CuCl (F-43m), on the lattice of CuBr; GFN1-xTB (tight binding); computed band gap 1.68 eV [experimental value: unstrained CuCl (F-43m): band gap = 3.4 eV (4 K)]
InGa3O6 (R3); PBE; density 6.435 g/cm³; mean distance to the nearest neighbour 1.978 Å; lattice constant a 5.197 Å; lattice constant c 13.90 Å; mean distance from the Ga site to its 6 nearest neighbours 2.044 Å